First-principles data

Crystal  Space group  System  Method  Remark  Result  measured
AlInO₆SnSr  R3  biaxial ε∥ = -2%, (11-20) plane  r2SCAN  -  strain along the (11-20) plane normal 1.056 %  -
Br₃ClSr₄Te₂  Cm  -  PET-OMat-S+D3(BJ) (machine-learned potential)  -  G_VRH 11.83 GPa; VRH-averaged elastic modulus E 31.19 GPa; maximum phonon frequency at Γ (simulation cell) 174.8 cm^-1; Sr₂TeBr₂–Sr₂TeCl₂ mixing energy (P-3m1 endmembers as reference) 3.440 meV per atom; isotropic Poisson ratio (VRH) 0.318; vL (polycrystal) 3.215 km/s  -
Co₃LaPd₂  Cmmm  -3% axial strain along [010] at fixed cross-section  PBEsol  -  density of states N(E) averaged over approximately EF ± 0.2 eV 1.006 states/eV per atom; spin polarisation near the Fermi level -63.83 %; largest single-site spin moment (m_max) 1.537 μ_B; E(ε) − E(0) 10.61 meV per atom; uniaxial stress (+ tensile, − compressive) -7.410 GPa  -
AuCu₄Zr  F-43m  biaxial ε∥ = -1.6%, (111) plane  r2SCAN+SOC  -  density of states N(E) averaged over approximately EF ± 0.2 eV 0.534 states/eV per atom; E(ε) − E(0) 6.998 meV per atom; average in-plane stress (tensile positive) -5.206 GPa  -
V5Mg  Cmmm  -  PET-MAD-S 1.6 (machine-learned potential)  -  formation enthalpy 0.21 eV per atom  -
zinc-blende SeZn  F-43m  -  PBEsol  -  calculated band gap 1.24 eV  band gap = 2.58 eV (298 K)
CaF₆NaRb₂  Fm-3m  at 6 GPa  PET-OMAD-S (machine-learned potential)  without LO-TO splitting  highest Γ-point phonon frequency 491 cm^-1  -
antifluorite Li₂Te  -  biaxial ε∥ = -0.5%, (001) plane  SevenNet-0 (machine-learned potential)  -  frequency of the lowest Γ-point optical mode (negative values denote imaginary frequencies) 211.3 cm^-1  -
GaInLi₂Se₄  I-4  +1% uniaxial strain parallel to [001]  PBEsol  -  V/N 24.4 Å^3/atom  -
YAgS2  P3m1  -  SCAN+rVV10  -  V/N 22.9 Å^3/atom  -
Ca₂GdO₃  P-3m1  -  MACE-MPA-0 (machine-learned potential)  not the ground state  compression modulus 103 GPa  -
cubic CdTe  -  -0.8% uniaxial strain parallel to [110]  PBEsol+D3  -  V/N 33.6 Å^3/atom  unstrained CdTe (F-43m): volume = 34.01 Å³/atom (diffraction)
Ag2B2Te3Se  C2  -  HSE06  -  theoretical density 6.367 g/cm3; mean distance to the closest neighbouring atom 2.313 angstrom; lattice parameter along the a axis 11.43 angstrom; unit-cell edge length b 6.132 angstrom; length of lattice vector c 5.947 angstrom; cell angle beta (conventional cell) 119.0 degrees  -
Ge₂Ir₂MgY  P-3m1  -  HSE12s  without LO-TO splitting  highest Γ-point phonon frequency 355 cm^-1  -
CoGaLa₂O₆  R-3  -  r2SCAN  without LO-TO splitting  highest Γ-point phonon frequency 727 cm^-1  -
As₂GaIn₃N₂  Amm2  -  HSE06  -  calculated band gap 0.00 eV  -
Al₃In₃NP₅  P3m1  +1.5% uniaxial strain parallel to [1-100]  r2SCAN+D4  -  calculated band gap 0.00 eV  -
ClSbSr₄Te₂  I4/mmm  -  TM  doubtful  conduction-band effective mass 0.37 m_e  -
Ag2AsS3  Imm2  -  HSE06  doubtful: it relaxed to a cell whose proportions differ from the given one's by over 8%  calculated band gap 0.00 eV  -
FeGaMnPt  F-43m  -  PBEsol+SOC  -  density of states N(E) averaged over approximately EF ± 0.2 eV 0.686 states/eV per atom; largest single-site spin moment (m_max) 2.957 μ_B; maximum absolute local orbital moment 0.045 μ_B  -
FeB2  P6/mmm  on the lattice of MoB2  PBEsol+DMFT  -  maximum dynamically screened moment of a d shell in the paramagnetic state 1.608 μ_B; highest instantaneous on-site magnetic moment of the d electrons 2.267 μ_B; mass enhancement m*/m 3.103  -
Ag₃Al₂InZr₆  Cmmm  -  r2SCAN  -  theoretical density 7.244 g/cm3; mean distance to the closest neighbouring atom 2.990 angstrom; lattice parameter along the a axis 4.363 angstrom; unit-cell edge length b 13.10 angstrom; length of lattice vector c 8.340 angstrom; average distance from Al to its 12 nearest neighbors 3.032 angstrom  -
BiBr₃  C2/m  biaxial ε∥ = +1%, (001) plane  r2SCAN+rVV10  -  E(ε) − E(0) 0.634 meV per atom; average in-plane stress (tensile positive) 0.284 GPa  -
YTeBr  P4/nmm  -  PBEsol  -  G_VRH 28.17 GPa; VRH-averaged elastic modulus E 73.59 GPa; second-order elastic constant C11 86.96 GPa; second-order elastic constant C12 60.03 GPa; second-order elastic constant C13 37.10 GPa  -
Cd2Ge2BiAs3  C2  -  PBEsol  -  calculated band gap 0.00 eV  -
Zr2CrIr  Cmmm  -  r2SCAN  -  lattice parameter along the a axis 4.635 angstrom; unit-cell edge length b 4.637 angstrom; length of lattice vector c 6.555 angstrom; theoretical density 10.06 g/cm3; mean distance to the closest neighbouring atom 2.837 angstrom; average distance from Ir to its 14 nearest neighbors 3.028 angstrom  -
LiPRuZr  F-43m  -  PET-OMAD-S (machine-learned potential)  -  G_VRH 53.10 GPa; VRH-averaged elastic modulus E 143.1 GPa; second-order elastic constant C11 199.0 GPa; second-order elastic constant C12 134.5 GPa; second-order elastic constant C44 74.17 GPa; isotropic Poisson ratio (VRH) 0.347  -
HgW₈  I4/mmm  +2.4% uniaxial strain parallel to [001]  r2SCAN  -  lattice parameter along the a axis 9.553 angstrom; length of lattice vector c 3.256 angstrom; theoretical density 18.68 g/cm3; mean distance to the closest neighbouring atom 2.717 angstrom; shortest W–neighbor distance in the first coordination shell 2.631 angstrom; largest W–ligand distance in the first coordination shell 3.315 angstrom  -
Mo2TiSi3  Amm2  -1.5% uniaxial strain along [010]  r2SCAN  -  largest Mo–ligand distance in the first coordination shell 3.205 angstrom; average lateral strain 0.339 %  -
CoCu₈IrNi₂  I4/mmm  -  r2SCAN  -  V/N 11.5 Å^3/atom  -
Ga2AlP2N  Imm2  -  MACE-MPA-0 (machine-learned potential)  -  Debye characteristic temperature from elastic data 455.7 K  -
AuIn₃Sc₄  P4/mmm  -  PBEsol  -  density of states N(E) averaged over approximately EF ± 0.2 eV 0.923 states/eV per atom  -